Simulation summary

At the r2SCAN level, CdSrCrSnO6 [F-43m, no. 216] shows a magnetic moment of 0.2 μB/atom. Experiment gives C20H8S2 (P21/c) at ambient pressure a volume of 10.75 Å³/atom (173 K, diffraction). According to PET-MAD-S 1.6+D3(BJ) (machine-learned potential), C20H8S2 [P21/c, no. 14] (under an applied pressure of 2 GPa) (remark: doubtful: it relaxed to a cell whose proportions differ from the given one's by over 8%) has a volume of 9 Å³/atom.